How well do first-principles methods describe C16H20Cl2FeMnN6O2 (P-1)?

Volume: calculated: r2SCAN+rVV10 9.62 Å³/atom | experiment: 10.28 Å³/atom (298 K, diffraction)